With optB88-vdW, we obtain for C15 LuFe2 (Fd-3m) a cell volume per atom of 14.9 Å^3/atom. With AM05, we obtain for cubic intermetallic Co2TiGa (Fm-3m) a m_spin(Co) of 0.54 μB. With HSE06 hybrid DFT, we obtain for Cs2ZnGe3Te8 (P212121) (on the r2SCAN+rVV10 structure) a calculated energy gap of 1.17 eV. In experiments on it, the band gap is 1.07 eV (orthorhombic). Calculations on russellite bismuth tungstate with BLYP yield a calculated energy gap of 2.67 eV. With B3LYP, we obtain for malayaite (CaSnSiO5) a static εr of 16.1. When CaSnSiO5 (C2/c) is measured, the static permittivity is 11.4 (polycrystal, microwave dielectric measurement). Calculations on cubic Laves phase ytterbium dialuminide with B3LYP yield a unit-cell edge length a of 8.030 Å. When it is measured, a = 7.884 Å (powder XRD). Calculations on K2NiF4-type Ba2ZrS4 with PBE0 yield a calculated energy gap of 2.04 eV. Calculations on zircon-type lutetium phosphate with HSEsol yield a calculated energy gap of 8.07 eV. Measurements on it find a band gap of 8.3 eV. Calculations on hexagonal CsMnBr3 (cesium manganese bromide) (P63/mmc) with r²SCAN+U+rVV10 yield a cell volume per atom of 31.9 Å^3/atom. In experiments on it, the volume is 32.76 Å³/atom (diffraction). Calculations on delafossite cuprous ferrite with PBE+U yield a calculated energy gap of 0.91 eV. Experiment gives it an optical gap of 1.47 eV (at an unstated temperature). With MS2, we obtain for orthorhombic Th2S3 (thorium sesquisulfide) (Pnma) a cell volume per atom of 22.9 Å^3/atom. Experimentally, Th2S3 (Pnma) has a volume of 23.61 Å³/atom (diffraction). Calculations on orthorhombic CeNiC2 (cerium nickel carbide) (Amm2) with LAK yield a unit-cell edge length a of 3.937 Å, a cell length b of 4.550 Å and a c of 6.178 Å. Experimentally, it has a = 3.874, b = 4.546, c = 6.159 Å (orthorhombic Amm2, 293 K, single crystal XRD, on the paper's own axes). With PET-MAD (a learned potential that was trained on r²SCAN), at its own relaxed structure and not DFT's, we obtain for B2 LaAg a ΔEf of -0.26 eV/atom. With revPBE+D3, we obtain for tetragonal CuAs2O4 (copper(II) metaarsenite) (P42/mbc) a net magnetic moment μ of 0.14 μ_B/atom. As measured, CuAs2O4 (P42/mbc) has a saturation moment per atom of 0.15 μB (tetragonal trippkeite (schafarzikite type), 1.85 K, SQUID magnetization). With BEEF-vdW, we obtain for tetragonal CaC2 (calcium carbide) (I4/mmm) a cell volume per atom of 16.4 Å^3/atom. Experimentally, CaC2 (P-1) has a volume of 16.32 Å³/atom (diffraction). Calculations on orthorhombic SmScO3 (samarium scandate) (Pnma) with r²SCAN+D3 yield a cell volume per atom of 12.6 Å^3/atom. Experiment gives SmScO3 (Pnma) a volume of 12.70 Å³/atom (diffraction). With MS2, we obtain for ferroelectric LiTaO3 (R3c) a ΔEf of -2.75 eV/atom. In the lab, it shows a formation enthalpy of -1419.2 kJ/mol (hexagonal, 298 K). With HSE06+D3, we obtain for ZrI3 (Pmmn) a ΔEf of -1.08 eV/atom. As measured, ZrI3 (phase not stated) has a formation enthalpy of -397.48 kJ/mol, or -1.0299 eV/atom (298 K). Calculations on corundum-type Co4Nb2O9 (geometry from r2SCAN plus rVV10 nonlocal correlation) with PBEsol+U (remark: on the structure from r²SCAN+rVV10) yield an ion-clamped dielectric constant of 6.28. With optB86b-vdW, we obtain for tetragonal K3NaSn3Se8 (potassium sodium tin selenide) (P4/nbm) a ΔEf of -0.79 eV/atom. With revPBE+D3, we obtain for GaP (gallium phosphide) (remark: of the electrons alone, at long wavelengths) a refractive index n of 3.17 and a birefringence Δn of 0.000. Experimentally, GaP (F-43m) has a refractive index of 3.45 (at 560 nm). Calculations on magnetite (iron(II,III) oxide) (Fd-3m) with r2SCAN meta-GGA yield a calculated energy gap of 0.00 eV. Calculations on monoclinic LaVO4 (lanthanum vanadate) (P21/c) with r²SCANh (remark: the highest polar mode's) yield a zone-center TO phonon frequency of 902 cm^-1. Calculations on tetragonal Cu3SbSe4 (I-42m) with BEEF-vdW yield an isotropic shear modulus of 19.0 GPa, a Young's modulus (isotropic average) of 51.0 GPa, an aggregate Poisson's ratio of 0.338, a C11 of 69.2 GPa, a C12 of 44.7 GPa and a C13 of 44.4 GPa. In experiments on Cu3SbSe4 (I-42m), the shear modulus is 19 GPa (298 K), the Young's modulus is 53 GPa (298 K) and the Poisson's ratio is 0.3 (polycrystal, 96.6% dense, 295 K, from measured sound velocities). Calculations on BaV6O11 (P63/mmc) with HSE06+D3 yield a ΔEf of -2.77 eV/atom. With PET-MAD, Reuss's bound at 300 K, on a structure that the potential relaxed and DFT didn't, we obtain for Au (Fm-3m) a bulk modulus B0 of 114 GPa. Experiment gives it a bulk modulus of 173 GPa (fcc). Calculations on Ag2Nb(S2)(P2S6) (Pnma) (on the r2SCAN structure) with G0W0@HSE06 yield a calculated Eg (direct) of 3.21 eV. Calculations on Ba2HgS5 (Pnma) (on the r2SCAN+rVV10 structure) with PBE0 yield a calculated Eg (direct) of 3.39 eV. Calculations on CaC2-type cerium dicarbide with optB88-vdW yield a ΔEf of -0.27 eV/atom. Experimentally, CeC2 (I4/mmm) has a formation enthalpy of -97.1 kJ/mol (tetragonal, 298 K). With PBE0, we obtain for orthorhombic PbVO3Cl (Pnma) a cell volume per atom of 17.0 Å^3/atom. Calculations on kotoite (magnesium orthoborate) with r²SCAN+D4 yield a cell volume per atom of 9.2 Å^3/atom. Experimentally, it has a volume of 9.29 Å³/atom (diffraction). With DFT (PBEsol), we obtain for cubic Er2CdS4 (erbium cadmium sulfide) (Fd-3m) a cell volume per atom of 24.1 Å^3/atom. As measured, it has a volume of 24.42 Å³/atom (diffraction).